Calculated properties

Calculations on SrCaPI [Pmm2] with DFT (PBEsol) (remark: doubtful) yield a static permittivity of 10.
Calculations on Nb1 S4 W1 [P-3m1] with DFT-LDA yield an energy of formation of -1.1 eV per atom.
Calculations on fluorite calcium difluoride with DFT (PBE) yield a lowest optical phonon at the zone centre (negative if imaginary) of 228.3 cm⁻¹, a mean electronic relative permittivity of 2.264, a long-wavelength refractive index (mean over directions) of 1.505 and a birefringence (extraordinary less ordinary index) of 0.000. Experimentally, CaF2 (Fm-3m) has an electronic permittivity of 2.05 and a refractive index of 1.434 (at 589 nm). Experimentally, CaF2 (Fm-3m) has a size of the birefringence of 0.0025 (evaporated film, from columnar microstructure, optic axis normal to film).
With revTPSS, we obtain for Hf1 Mo1 N2 [P-3m1] (biaxially strained by +1.6% in the (11-20) plane) a calculated band gap of 0.0 eV.
Calculations on Sn2CO6 [C222] with DFT (PBE) yield a lowest optical phonon at the zone centre (negative if imaginary) of -169.5 cm⁻¹.
With HSE06@PBE, we obtain for Nb1 O5 Ta1 [Pm] (P = 1.5 GPa) a calculated smallest direct gap of 4.321 eV.
Calculations on Fe3 Pt3 Sc1 Ta1 [P-4m2] with PET-OMat-S (machine-learned potential) yield a bulk modulus of 118 GPa.
Calculations on GaBiO4 [P3121] with DFT (PBE) (remark: without LO-TO splitting) yield a top optical phonon of 696 cm⁻¹.
Calculations on Al1 In2 Sb3 [I-4m2] with DFT (PBEsol) yield an elastic Debye temperature of 218.2 K.
Calculations on rock-salt CdTe [Fm-3m] (-1.5% biaxial strain in the (001) plane) with rSCAN yield a volume of 28 Å³ per atom. When unstrained CdTe (F-43m) is measured, the volume is 34.01 Å³/atom (diffraction).
With DFT (PBE), we obtain for Ti2N2O [Cmc21] a bulk modulus of 101 GPa.
Calculations on Ba1 Ni6 O12 Sr2 [P-6] with PBE+U yield a net moment of 0.3 μB per atom.
Calculations on Pb2SSe [R-3m] (+4.5% biaxial strain in the (0001) plane, other dimensions held) with DFT (PBEsol) yield a calculated smallest direct gap of 0.442 eV. Measurements on unstrained PbS0.5Se0.5 (alloy, Fm-3m) find a band gap of 0.33 eV (300 K).
With HSE06 hybrid DFT, we obtain for rock-salt NaCl a calculated smallest direct gap of 6.567 eV. Measurements on it find a band gap of 8.8 eV (cubic).
With PET-MAD-S 1.6 (machine-learned potential), we obtain for BiAs [F-43m] an energy of formation of 0.3 eV per atom.
Calculations on Mg1 O4 Zn3 [Amm2] with MACE-MPA-0 (machine-learned potential) yield a volume of 13 Å³ per atom.